compound	symmetry	system	functional	remark	result	lab value
3C-gallium phosphide(110)	-	9.7 Å slab	DFT (LDA)	-	electron affinity 4.6 eV	electron affinity 3.45 eV (single crystal, (110) face, cleaved surface, approximate preliminary value, photoemission)
monoclinic NbTa5N3	Cm	-	DFT (PBE)	-	density of states within about 0.4 eV of the Fermi level 0.381 states/eV per atom	-
monoclinic Zn5Mg3O8	Pm	Ga_{Zn} center (site 5 of 5), 20% Ga-doped	DFT (LDA)	-	calculated widest gap near the Fermi level 0.931 eV; calculated gap between filled and empty levels 0.000 eV	-
tetragonal Al2RuNbTi	I4mm	-	DFT (PBEsol)	-	density of states within about 0.2 eV of the Fermi level 0.726 states/eV per atom	-
cubic Sn2Ir(111)	Fm-3m	7.3 Å slab	DFT (PBEsol)	-	work function 4.4 eV	-
hexagonal GaInSe2	P-6m2	-	r2SCAN+D3(BJ)	-	lattice constant a 3.881 Å; lattice constant c 16.56 Å	-
orthorhombic Li5NaS6	Amm2	-	DFT (PBEsol)	-	density 1.987 g/cm³; mean distance to the nearest neighbour 2.374 Å; lattice constant a 4.984 Å; lattice constant b 12.02 Å; lattice constant c 6.979 Å; mean distance from Na to its 6 nearest neighbours 2.717 Å	-
Janus SnSSe	P3m1	-	PBE+D3(BJ)	-	calculated smallest direct gap 1.235 eV	-
B4 zinc oxide	-	neutral V_{O} center, 36-atom host supercell, Zn-rich regime	DFT (PBE)	-	formation energy 0.9 eV	-
orthorhombic GaY3Sc6N10	Amm2	-	DFT (PBEsol)	-	formation energy -1.8 eV per atom	-
tetragonal GaAlAg2Te4	I-4	-	WC	doubtful: it includes the strain energy of another functional's geometry	energy of mixing from AgAlTe2 and AgGaTe2 in the I-42d structure 0.848 meV/atom	-
trigonal Zn2SeS(11-20)	P3m1	3.9 Å slab	PBE0+D3(BJ)-ATM	-	calculated smallest direct gap 4.709 eV	-
Ag2Ti3TeP6O24	R3	-	MACE-MPA-0 (machine-learned potential)	-	formation energy -2.4 eV per atom	-
monoclinic In3TeSeS	Cm	two-dimensional structure, 1L	r2SCAN+D3(BJ)-ATM	-	calculated smallest direct gap 1.904 eV	-
rhombohedral ZnCdS2	R3m	-	DFT (PBEsol)	-	formation energy -0.7 eV per atom	-
hexagonal MoMg2N2Cl	P-6m2	-	SCAN	doubtful	density of states within about 0.4 eV of the Fermi level 0.412 states/eV per atom	-
As4SeS5	-	sheet	DFT (LDA)	doubtful: it includes the strain energy of another functional's geometry	energy of mixing from As2Se3 and As2S3 as such sheets -7.645 meV/atom	-
hexagonal pentatitanium trisilicide	-	Ge_{Si} center, 8.33% Ge-doped	optB88-vdW	-	density of states within about 0.4 eV of the Fermi level 0.716 states/eV per atom	-
alpha-Ga2O3	R-3c	Al substituting for Ga, 1 in 16	RPBE	-	calculated widest gap near the Fermi level 2.626 eV; calculated gap between filled and empty levels 2.626 eV	undoped Ga2O3 (α, corundum, R-3c): band gap 5.1 eV
rhombohedral HfNb2TaC3(11-20)	R3m	6.3 Å slab	DFT (PBE)	-	mean distance to the nearest neighbour 2.118 Å; distance between the film's outermost nuclei 5.078 Å; shortest distance between two atoms 2.059 Å	-
rhombohedral HgCd4S5	R3m	-	DFT (LDA)	doubtful: it includes the strain energy of another functional's geometry	formation energy -0.6 eV per atom	-
orthorhombic PtIr(010)	Pmmn	5.8 Å slab	DFT (PBEsol)	-	surface energy 2.8 J/m²	-
trigonal Pb3S2Se	P-3m1	neutral V_{S} center (site 2 of 2), supercell of 36 atoms	DFT (PBEsol)	-	mean outward shift of the defect site's first shell of neighbours -0.069 Å; largest shift of a host atom 0.084 Å	-
rhombohedral zinc silicon nitride	R3m	neutral V_{N} center (next to 3 Si and 1 Zn), supercell of 28 atoms	DFT (PBE)	-	net spin moment of the cell 1 μB; largest spin moment on one atom 0.088 μB	-
Ni3Cu	I4/mmm	(100) surface, 3.5 Å film	DFT (PBE)	-	work function 4.9 eV	-
w-boron nitride	-	neutral N_{i} center, supercell of 36 atoms	DFT (PBEsol)	-	net spin moment of the cell 1 μB; largest spin moment on one atom 0.241 μB	-
Mg2GeSiN4	P21	Fe substituting for Si, 1 in 4	DFT (PBE)	-	net spin moment of the cell 4 μB; largest spin moment on one atom 3.024 μB	-
rhombohedral ZnMgSe2	R3m	neutral V_{Zn} center, 28-site supercell, all Δμ = 0 relative to the elemental phases	DFT (PBEsol)	-	formation energy 3.7 eV	-
Sn2Ge3Se2Te3	Cm	(010) surface, 8.3 Å film	DFT (PBEsol)	-	surface energy 0.3 J/m²	-
tetragonal BVS4	I-4	-	DFT (r2SCAN)	-	mean electron effective mass 0.83 electron masses	-
hexagonal indium monotelluride	P63/mmc	two-dimensional structure, thickness of 2 layers	r2SCAN+rVV10	-	calculated band gap 1.3 eV	InTe (P63/mmc): band gap 2.1 eV (film, 1 layer, scanning tunnelling spectroscopy)
orthorhombic CdYRbN2	P222	-	MACE-MPA-0 (machine-learned potential)	-	formation energy -0.2 eV per atom	-